DFT results

| formula | space group | functional | remark | volume per atom [Å3/atom] | lab value |
|---|---|---|---|---|---|
| cobalt orthosilicate | Pnma | revPBE | - | 11.0 | volume 10.51 Å³/atom (55 K, diffraction) |
| K1 O10 V4 | Cmcm | r2SCAN+D3 | - | 13.0 | volume 13.26 Å³/atom (diffraction) |
| Au1 Ge1 Y1 | P6_3mc | r2SCANh | - | 20.8 | volume 20.52 Å³/atom (diffraction) |
| ZrS3 | P21/m | revTPSS | it relaxed far from the starting structure | 24.3 | - |